Computed values

HSE06@PBE predicts that ordered Hf0.5Zr0.5GeO4 (I-4) has a calculated band gap of 6.10 eV.

r²SCAN+D3(BJ) predicts that a sheet of GaGeTe (R-3m) (2 layers) has a calculated band gap of 0.81 eV.

HSE06@PBE predicts that chalcopyrite ZnSnP2(110) (8.0 Å film) has a calculated band gap of 1.32 eV. In experiments on bulk ZnSnP2 (chalcopyrite, I-42d), the band gap is 1.45 eV.

PBE0@PBE predicts that ZnO(10-10) (5.7 Å film) has a calculated band gap of 3.72 eV. Experimentally, bulk ZnO (P63mc) has a band gap of 3.4 eV (298 K).

HSE03 predicts that a nanosheet of ordered In0.5Ga0.5Se (P-3m1) (3 layers) has a calculated band gap of 1.55 eV.

PBE0@PBE predicts that cristobalite-type GeO2 (P41212) has a calculated band gap of 6.06 eV. Experimentally, GeO2 (amorphous) has an optical gap of 5.63 eV.

PBE0@PBE gives a nanosheet of ordered In0.75Ga0.25Se0.75S0.25 (Pm) (2 layers) a calculated band gap of 2.42 eV.

LDA predicts that the (11-20) surface of GaBP2 (R3m) (3.5 Å film) has a calculated band gap of 1.48 eV.

PBE gives ordered Zr0.5Ti0.5O2 (I-4m2) a calculated band gap of 2.24 eV. In the lab, Zr0.5Ti0.5O2 (alloy, Pbcn) shows a band gap of 3.65 eV (diffuse reflectance at room temperature).

r²SCAN+rVV10 gives a sheet of NbWS2Te2 (Cm) (1 layer) a calculated band gap of 0.00 eV.

PBEsol gives W3Ag(010) (Cmmm) (4.4 Å film) a calculated band gap of 0.00 eV.

PBE+U gives La2CuO4 (Fmmm) a calculated band gap of 0.00 eV.

PBEsol predicts that ordered Ge0.5Si0.5O2(100) (Pmn21) (8.3 Å film) has a calculated band gap of 1.07 eV.

PBE0@PBE gives AlTaO4(001) (C2/m) (18.5 Å film) a calculated band gap of 6.45 eV.

r2SCAN predicts that HfTa(11-20) (R-3m) (9.1 Å film) has a calculated band gap of 0.00 eV.

PBE gives a (0001)-cut slab of LaAl3 (about 9 Å thick) a calculated band gap of 0.00 eV.